Computed values

A freestanding sheet of GeSc2S2Te2 (+1% in-plane biaxial strain) was studied in PBEsol, where its ⟨dNN⟩ equals 2.652 Å, its vertical height h between the lowest and highest atoms equals 9.799 Å, its shortest Te–neighbor distance in the first coordination shell equals 2.709 Å and its largest Te–ligand distance in the first coordination shell equals 3.166 Å.
Within PET-OMat-S (machine-learned potential), cubic WO3 ((001)-plane biaxial strain: -0.75%) is found to have a volume per atom of 14.1 Å^3/atom. In the lab, unstrained WO3 (P21/c) shows a volume of 13.24 Å³/atom (diffraction).
ordered Ge0.2Si0.8C (R3m) was studied in SevenNet-l3i5+D3(BJ) (machine-learned potential), where its elastic modulus C44 equals 106.4 GPa, its Poisson's ratio (Hill) equals 0.256, its empirical-model Hv equals 18.97 GPa, its longitudinal wave velocity of the polycrystalline aggregate equals 9.999 km/s, its transverse sound velocity vt of the polycrystalline aggregate equals 5.729 km/s and its Debye temperature from elastic constants equals 861.8 K.
Within RPBE, ordered Hf0.5Ti0.5N (P-6m2) (remark: doubtful) is found to have a mean Fermi velocity ⟨vF⟩ of 4.299 10⁵ m/s.
Within PBEsol, InGaAl2Sb4 (P1) (P1 order with 50% unlike pairs) is found to have a heat of formation of -0.09 eV/atom.
cubic SnTe ((110)-plane biaxial strain: +1%) was studied in PET-MAD-S 1.6 (machine-learned potential), where its volume per atom equals 33.0 Å^3/atom. In experiments on unstrained SnTe (Fm-3m), the volume is 31.55 Å³/atom (diffraction).
Within optB88-vdW, bronze-phase TiO2 is found to have a volume per atom of 12.1 Å^3/atom. Experimentally, TiO2 (P42/mnm) has a volume of 10.39 Å³/atom (diffraction).
Within r²SCAN+SOC, tetragonal HfO2 (remark: without LO-TO splitting) is found to have an ω_max(Γ) of 677 1/cm. Experiment gives HfO2 (monoclinic, P21/c) a highest zone-centre phonon of 774 cm⁻¹ (highest Raman-active mode, Raman spectroscopy).
PbZrO3 (P4mm) was studied in PBEsol, where its average electron effective mass equals 0.33 m0.
Within LDA, ordered Hg3P0.5As0.5 (P-6m2) (at the lattice parameters of Ag6PAs) is found to have a density of electronic states g(E) within roughly 0.2 eV on either side of the Fermi level of 0.353 states/eV per atom.
Within GW (G₀W₀@PBE), AlBN2 (P3m1) (-3% [11-20] uniaxial strain) is found to have a computed direct band gap of 6.469 eV.
ordered K0.4Na0.6I (I4/mmm) was studied in HSE06, where its computed energy gap equals 4.68 eV.
CoAg3 (P-6m2) ((0001) biaxial strain, ε∥ = +2%, ε⊥ = 0) was studied in PBE, where its ⟨dNN⟩ equals 2.792 Å, its shortest Ag–neighbor distance in the first coordination shell equals 2.762 Å and its largest Ag–ligand distance in the first coordination shell equals 2.994 Å.
Within r2SCAN, SnPN3 (Amm2) is found to have a hole effective mass (harmonic mean over directions) of 0.897 m0.
Cd2ZnSSe2 (I-4m2) was studied in PBE0, where its computed direct band gap equals 2.431 eV.
rock-salt TiN (Fm-3m) was studied in GFN1-xTB (tight binding), where its K0 equals 235 GPa. In experiments on it, the bulk modulus is 318 GPa (rock-salt).
BiFeO3 (R3c) was studied in PBE (remark: not the ground state), where its net magnetization equals 0.64 Bohr magnetons per atom. In experiments on BiFeO3 (perovskite), the saturation moment per atom is 0.01 μB (in a saturating field, 5 K, weak ferromagnetism of canted antiferromagnet, epitaxial film, SQUID magnetometry).
Within PET-OMAD-S (machine-learned potential), CdZn3S2Se2 (P3m1) (at the lattice parameters of MgZn3S2Se2) (remark: without LO-TO splitting) is found to have an ω_max(Γ) of 324 1/cm.
Within PET-OMat-S (machine-learned potential), PdAuSn8 (C222) ((001)-plane biaxial strain: -0.75%) is found to have a strain energy of 0.811 meV per atom and an average of the two in-plane principal stresses (tension taken as positive) of -0.652 GPa.
Within PBE, W3Cu (P2/m) is found to have a heat of formation of 0.30 eV/atom.
Ga3AlB2N6 (Cm) was studied in PET-OMAD-S (machine-learned potential) (remark: without LO-TO splitting), where its ω_max(Γ) equals 953 1/cm.
Mn3CuAu2Sn2 (Amm2) (-1% [100] uniaxial strain) was studied in PBE, where its computed energy gap equals 0.00 eV.
In4GaAl2P7 (R3m) was studied in MACE-MPA-0 (machine-learned potential), where its heat of formation equals -0.34 eV/atom.
Sc2GaAlO6 (R3) ((0001)-plane biaxial strain: -3%) was studied in LDA, where its computed direct band gap equals 4.441 eV.